DFT results

According to r2SCAN, As replacing Se in MnFe3Se4 (P-42m) (1 in 16) has a highest spin moment of any atom of 3.191 μB.

According to r2SCAN+rVV10, a (100)-oriented surface of Cr2MnZnF8 (C2/m) (3.4 Å film) (remark: not the ground state) has a highest spin moment of any atom of 4.316 μB.

According to rev-vdW-DF2+U, RaCuB2O5 (C2) has a highest spin moment of any atom of 0.688 μB.

According to r2SCAN+SOC, EuMg2H6 (P4/mmm) has a highest spin moment of any atom of 6.510 μB and a largest magnitude of the atomic orbital moment μL of 0.162 μB.

According to PBEsol, a neutral P vacancy (site 2 of 3) in GaAl5P6 (P-4m2) (48-atom cell) has a highest spin moment of any atom of 0.067 μB.

According to PBEsol, a (11-20)-oriented film of VTlF2 (about 10 Å thick (on the ordered crystal's own axes), with Al for the outermost Tl) has a highest spin moment of any atom of 2.330 μB.

According to SOGGA, a two-dimensional crystal of V2MnBr6 (C2/m) (2 layers) (remark: not the ground state) has a highest spin moment of any atom of 4.427 μB.

At the HLE16 level, a neutral Cs vacancy in CsRhSe2 (P-3m1) (36-atom cell) shows a highest spin moment of any atom of 0.058 μB.

According to PBEsol, N replacing O (1-fold site) in AgCrO3F (C2/m) (16.7% N) (remark: doubtful: differences from other cells or methods may come from unequal k-meshes, smearings or other settings) has a highest spin moment of any atom of 0.166 μB.

At the HSE06 level, Ac2CoCuO6 (C2/m) shows a highest spin moment of any atom of 1.049 μB.

At the HSE06 level, post-perovskite CaRhO3 shows a highest spin moment of any atom of 0.653 μB.

At the HSEsol level, YRuO3 (Pnma) shows a highest spin moment of any atom of 0.695 μB. Experiment gives it an ordered moment of 0.33 μB (for Ru, 1.7 K, neutron powder diffraction).

According to Hartree-Fock, Ga replacing Hg (site 1 of 2) in Cd5Hg3Te8 (Fmm2) (1 in 6) has a highest spin moment of any atom of 0.280 μB.

At the sX-LDA level, Ge substituting for As in BaTa2As2O11 (R-3m) (12.5% Ge) (remark: doubtful: the cell's symmetry or starting geometry may have kept it from a lower structure) shows a highest spin moment of any atom of 0.815 μB.

According to LDA, Rb3IrO4 (I4/mmm) has a highest spin moment of any atom of 0.929 μB.

According to HSE06, a (010)-oriented surface of double perovskite Ca2FeOsO6 (8.3 Å film) (remark: doubtful) has a highest spin moment of any atom of 4.177 μB.

At the HSE06+D3(BJ) level, V2Sn2S5Se3 (Pm) shows a highest spin moment of any atom of 1.407 μB.

According to PBEsol, VNbO4 (I41/a) has a highest spin moment of any atom of 1.304 μB.

According to AM05+U+SOC, Cs2UBr6 (Fm-3m) has a highest spin moment of any atom of 1.491 μB and a largest magnitude of the atomic orbital moment μL of 3.741 μB.

At the HSE06 level, a (100)-oriented surface of FeSb2O6 (P42/mnm) (9.4 Å film) (remark: doubtful: the result may have an error that comes from the set-up or the analysis) shows a highest spin moment of any atom of 3.936 μB.

According to HSE06, Co substituting for Fe in Cs2RbFeF6 (Fm-3m) (1 in 4) has a highest spin moment of any atom of 4.351 μB.

At the PBEsol level, Ca2NiN2 (I4/mmm) (remark: doubtful: it relaxed to a cell whose proportions differ from the given one's by over 8%) shows a highest spin moment of any atom of 0.943 μB.

According to HSEsol, a two-dimensional crystal of CrSeI (Pmmn) (3 layers) has a highest spin moment of any atom of 3.140 μB.

According to PBEsol, BaCrP2O7 (P-1) has a highest spin moment of any atom of 3.204 μB.